Computed values

Zn3S2Se (I-4m2), neutral Se vacancy, under -1.5% of biaxial strain in the (001) plane, 30-atom cell, from the pure elements
functional: PBEsol
formation energy E$_f$: 3.18 eV

hexagonal diamond Si (P63/mmc), (11-20) surface, 11.5 Å film, hydrogen-capped
functional: PBE0@PBE
calculated E$_g$: 2.40 eV
observed: bulk Si (4-layer polytype, P63/mmc): band gap 1.2 eV (optical transmission)

Zn2SSe (Cm)
functional: Stillinger-Weber (force field)
volume: 21.4 Å3/atom

ordered SnS$_{0.5}$Se$_{0.5}$ (11$\bar{2}$0) surface (#166), thickness t = 8.3 Å
functional: PBE
calculated E$_g$: 0.77 eV

orthorhombic MgSiN$_2$, neutral silicon self-interstitial (Si$_{\mathrm{i}}$), pure-element reservoirs, 32-atom supercell
functional: AM05
remark: doubtful: it includes the strain energy of another functional's geometry
formation energy E$_f$: 7.88 eV

yuanjiangite (SnAu), substitutional aluminum impurity at the tin site (Al$_{\mathrm{Sn}}$), substituted fraction x = 1/16
functional: LAK
remark: doubtful
mean density of states in a window of roughly ±0.4 eV centred on E$_F$: 0.267 states/eV per atom

CdI2-type MgI$_2$ (#164)
functional: vdW-DF-cx
elastic modulus C$_{44}$: 7.63 GPa
Poisson's ratio (Hill): 0.241

PbSnI4 (P2/m), sheet, 2 layers
functional: HSE06@PBE
IP: 6.31 eV

LuCoMnSi2 (I-4m2), (100) surface, 7.7 Å film
functional: PBE
surface formation energy: 2.03 J/m2

MoVN$_2$ (11$\bar{2}$0) surface (#187), thickness t = 5.6 Å
functional: PBEsol
electron work function: 3.97 eV

Bi$_2$K (#141), substitutional strontium impurity at the potassium site (Sr$_{\mathrm{K}}$), (001)-oriented, in-plane biaxial strain of +3.6%, 1 of 8 sites doped
functional: r2SCAN
remark: doubtful
mean density of states in a window of roughly ±0.4 eV centred on E$_F$: 0.442 states/eV per atom

GeSi$_3$C$_3$Sn (11$\bar{2}$0) surface (#160), thickness t = 6.7 Å
functional: PBEsol
calculated minimum direct energy gap: 0.472 eV